DFT results

## VCo₃ (space group Pm-3m, no. 221)
WC results
density of states within about 0.2 eV of the Fermi level: 0.846 states/eV per atom
mean Fermi velocity: 2.800 10⁵ m/s

## Pd3HgO6 (space group Cmmm)
HISS results
calculated smallest direct gap: 1.768 eV

## ordered In₀.₅Al₂.₅N₂As (space group R3, no. 146)
GGA-PBEsol results
static permittivity: 12.8

## Co₂FeCu₇ (space group Pm, no. 6)
r²SCAN results
energy of formation: 0.06 eV/atom

## CdZn₅S₄Se₂ (space group P3m1, no. 156)
r²SCAN results
mean electron mass: 0.17 m_e

## ordered Mg₀.₇₅Hg₀.₂₅S (space group P-43m, no. 215)
PBEsol+D3(BJ) results
shear modulus (Hill average): 14.84 GPa
Young's modulus (Hill average): 41.25 GPa
elastic constant C11: 72.75 GPa
elastic constant C12: 57.07 GPa
elastic constant C44: 22.71 GPa

## CaCo₂SiPb (space group I4mm, no. 107)
r²SCAN results
energy of formation: -0.20 eV/atom

## zinc-blende BeS (space group F-43m, no. 216), uniaxially strained by -1% along [110]
HSE12s results
calculated smallest direct gap: 6.845 eV

## Mg7S5SeTe (space group R3m)
LDA results
remark: doubtful: it includes the strain energy of another functional's geometry
energy of formation: -1.33 eV/atom

## Co₂B (space group I4/mcm, no. 140), biaxially strained by -0.8% in the (001) plane
MACE-MPA-0 (machine-learned potential) results
energy relative to the unstrained cell: 1.594 meV/atom
mean in-plane stress, positive in tension: -3.778 GPa

## CaLiAs (space group I4/mmm, no. 139)
r²SCAN results
energy of formation: -1.05 eV/atom

## ordered Ge₀.₇₅Sn₀.₂₅ (space group C2/m, no. 12)
r²SCAN results
energy of formation: 0.04 eV/atom

## Sn₂OFBr (space group Cmme, no. 67)
GGA-PBEsol results
calculated band gap: 1.37 eV

## Na2Li2SrP2 (space group R-3m)
PET-OMAD-S (machine-learned potential) results
shear modulus (Hill average): 27.69 GPa
Young's modulus (Hill average): 65.66 GPa
elastic constant C11: 83.17 GPa
elastic constant C12: 16.16 GPa
elastic constant C13: 17.88 GPa
elastic constant C33: 50.49 GPa

## La₂YO₃ (space group P-3m1, no. 164), +2.4% (0001) biaxial strain, out-of-plane dimension fixed
MACE-MPA-0 (machine-learned potential) results
remark: without LO-TO splitting
top optical phonon: 312 cm-1

## YCu₂As₂ (space group P-3m1, no. 164)
r²SCAN results
volume: 18.6 Å³/atom

## ordered MgAs₀.₅P₃.₅ (space group P1, no. 1), +2% (001) biaxial strain, out-of-plane dimension fixed
PET-MAD-S 1.6 (machine-learned potential) results
energy relative to the unstrained cell: 6.301 meV/atom
mean in-plane stress, positive in tension: 2.409 GPa

## SrAgGe₃ (space group I4mm, no. 107)
HSE06 results
density of states within about 0.2 eV of the Fermi level: 0.215 states/eV per atom

## rock-salt GaN (space group Fm-3m, no. 225)
r2SCAN+D4 results
volume: 9.3 Å³/atom
experiment: GaN (P63mc): volume 11.52 Å³/atom (diffraction)

## ordered Cs₀.₅Rb₀.₅O (space group C222₁, no. 20)
r2SCAN+D3(BJ)-ATM results
mean electron mass: 1.11 m_e

## rock-salt TiN
GFN1-xTB (tight binding) results
volume: 9.2 Å³/atom
experiment: volume 9.49 Å³/atom (diffraction)

## CsCaSb (space group P4/nmm, no. 129)
PET-OMat-S+D3(BJ) (machine-learned potential) results
remark: without LO-TO splitting
top optical phonon: 195 cm-1

## Ta₃Nb₃As₃Sb₂P (space group C2, no. 5), biaxially strained by -1.5% in the (001) plane
GGA-PBEsol results
remark: without LO-TO splitting
top optical phonon: 362 cm-1

## BaCrSO (space group P21/m)
AM05 results
calculated band gap: 0.00 eV

## Ti₆O (space group P-31m, no. 162)
HSE06 results
remark: without LO-TO splitting
top optical phonon: 511 cm-1

## WOBr₃ (space group C2/m, no. 12), uniaxially strained by -2% along [100]
rVV10 results
lowest optical phonon at the zone centre (negative if imaginary): 36.77 cm⁻¹

## Li₂PbS₃ (space group Imm2, no. 44), in the Li₂SnS₃ lattice
GGA-PBEsol results
lowest optical phonon at the zone centre (negative if imaginary): 56.75 cm⁻¹

## Mn₄HgSeTe₄ (space group I-4, no. 82)
MACE-MPA-0 (machine-learned potential) results
remark: not the ground state
energy of formation: -0.22 eV/atom

## Zr₄PdPt₃Ge₄ (space group P-43m, no. 215)
GGA-PBEsol results
remark: doubtful
mean electronic relative permittivity: 17.62
long-wavelength refractive index (mean over directions): 4.197

## ordered PbS₀.₄Se₀.₆ (space group I4/mmm, no. 139), biaxially strained by +3% in the (001) plane
PET-OMAD-S (machine-learned potential) results
energy relative to the unstrained cell: 18.83 meV/atom
mean in-plane stress, positive in tension: 3.405 GPa

## NiS2 (space group Pnnm)
GGA-PBEsol results
energy of formation: -0.37 eV/atom
experiment: NiS2 (Pa-3): formation enthalpy -133.89 kJ/mol, or -0.46255 eV/atom (298 K)

## HfZr2 (space group P6/mmm), -0.5% biaxial strain in the (0001) plane
GGA-PBEsol results
lowest optical phonon at the zone centre (negative if imaginary): 87.43 cm⁻¹